Computed values

r2SCAN+U predicts that FeScO3 [P63cm] has a formation energy of -2.80 eV atom⁻¹.
As measured, Cu2GeS3 (Cc) has a band gap of 1.59 eV (exciton photoluminescence). HSE06 predicts that Cu2GeS3 [P31] has a theoretical energy gap of 1.06 eV.
r2SCAN+rVV10 predicts that FeK$_{2}$SbSe$_{4}$ [P-1, no. 2] has a formation energy of -0.84 eV atom⁻¹.
PBEsol+DMFT at 600 K, paramagnetic gives FeY$_{3}$O$_{6}$ [Amm2, no. 38] (double counting: following, kelvin: 600) a charge gap of the paramagnetic DMFT solution of 4.1 eV, a largest dynamically screened local magnetic moment along a single axis in the paramagnetic phase (DMFT) of 4.7 μB and a largest unscreened (instantaneous) local moment along one axis within DMFT of 4.69 μB.
Experimentally, Cr2FeS4 (Fd-3m) has a saturation moment per atom of 0.227 μB (spinel). PBEsol gives Cr$_{2}$FeS$_{4}$ [Fd-3m, no. 227] a net magnetic moment μ of 0.29 μB per atom.
r2SCAN+rVV10 predicts that AlNi$_{2}$LiO$_{6}$ [C2/m, no. 12] has a formation energy of -1.74 eV atom⁻¹.
r2SCAN+rVV10 gives TlTeBrCl$_{6}$ [P3m1, no. 156] an atomic volume of 36.7 Å³/atom.
r2SCAN predicts that NbMg$_{2}$N$_{3}$ [Cmcm, no. 63] has a formation energy of -1.23 eV atom⁻¹.
r2SCAN+U predicts that α-VNaO$_{3}$ [C2/c, no. 15] has a net magnetic moment μ of 0.00 μB per atom.
In the lab, CuAgO2 (P21/c) shows a volume of 11.88 Å³/atom (diffraction). r2SCAN predicts that CuAgO$_{2}$ [P2$_{1}$/c, no. 14] has an atomic volume of 11.6 Å³/atom.
r2SCAN+rVV10 predicts that Ir$_{5}$Y$_{7}$Te$_{8}$ [Amm2, no. 38] has a modulus of rigidity of 38 GPa and a modulus of elasticity of 96 GPa.
r2SCAN predicts that CsPt3Pb [Cmcm] has a net magnetic moment μ of 0.00 μB per atom.
In experiments on BiLi3 (Fm-3m), the band gap is 0.7 eV (thermal gap). r2SCAN predicts that BiLi$_{3}$ [R-3m, no. 166] has a theoretical energy gap of 0.91 eV.
In the lab, ZrOS (cubic, P213) shows a density of 4.87 g/cm³. r2SCAN+rVV10 predicts that ZrOS [P2$_{1}$3, no. 198] (ISPIN = 1) has a D$_{calc}$ of 4.98 g/cc and a cohesive energy of 6.81 eV atom⁻¹.
r2SCAN+U predicts that FeKRb$_{2}$F$_{5}$ [Pccn, no. 56] has a formation energy of -2.75 eV atom⁻¹.
r2SCAN+rVV10 gives SnRbSb [P6$_{3}$mc, no. 186] a formation energy of -0.43 eV atom⁻¹.
PBEsol predicts that Dy$_{2}$SiTe [R3m, no. 160] has a D$_{calc}$ of 7.69 g/cc and a density of states at the Fermi level of 0.30 per eV per atom.
r2SCAN gives SiH$_{3}$F$_{3}$·H$_{2}$O [P2$_{1}$, no. 4] an atomic volume of 10.9 Å³/atom.
PBE gives FeCo$_{3}$O$_{6}$ [R3, no. 146] a net magnetic moment μ of 0.10 μB per atom.
In experiments on CrKO2 (R-3m), the volume is 11.97 Å³/atom (diffraction). r2SCAN gives CrKO$_{2}$ [I-42d, no. 122] an atomic volume of 15.0 Å³/atom.
PBE gives NiNbB$_{2}$ [Pnma, no. 62] a formation energy of -0.40 eV atom⁻¹.
an optimally tuned hybrid (PBE-based, with a spin-orbit correction) gives Mg$_{3}$PoSe$_{2}$ [I-4m2, no. 119] a min. direct gap minus E$_{g}$ (optimally tuned hybrid DFT) of 0.00 eV.
r2SCAN predicts that SrGe(BO3)2 [P21/c] has a theoretical energy gap of 5.19 eV.
PBE predicts that Al$_{4}$Fe$_{8}$Th [I4/mmm, no. 139] has a net magnetic moment μ of 1.21 μB per atom.
r2SCAN gives MnTlTe$_{2}$ [P-3m1, no. 164] a D$_{calc}$ of 7.26 g/cc, a cohesive energy of 2.90 eV atom⁻¹ and a density of states at the Fermi level of 0.362 per eV per atom.
r2SCAN gives EuGeTaO$_{6}$ [P312, no. 149] a net magnetic moment μ of 0.67 μB per atom.
r2SCAN+U gives Fe3TiO6 [P1] a theoretical energy gap of 1.40 eV.
r2SCAN predicts that Cr$_{3}$CoS$_{6}$ [R3, no. 146] has a maximum magnetic moment on an individual atom of 2.72 μB, a net magnetization of 0.64 T and an energy of the lowest non-ferromagnetic order relative to the ferromagnetic state of 7 meV per magnetic atom.
PBEsol predicts that MnBO$_{3}$ [Pnma, no. 62] has a maximum magnetic moment on an individual atom of 3.05 μB, a net magnetization of 0.00 T, a Fermi-level spin polarization magnitude of 0.0 % and an energy of the lowest non-ferromagnetic order relative to the ferromagnetic state of -12 meV per magnetic atom.
r2SCAN predicts that Ni$_{3}$Mn$_{2}$La [Pmma, no. 51] has an atomic volume of 15.7 Å³/atom.
r2SCAN+rVV10 gives TiS$_{2}$I$_{2}$ [C2/m, no. 12] a D$_{calc}$ of 4.21 g/cc and a cohesive energy of 3.67 eV atom⁻¹.
In experiments on CaCN2 (R-3m), the formation enthalpy is -85 kcal/mol, or -0.921 eV/atom (298 K). r2SCAN predicts that CaCN2 [I4/mcm] has a formation energy of -0.93 eV atom⁻¹.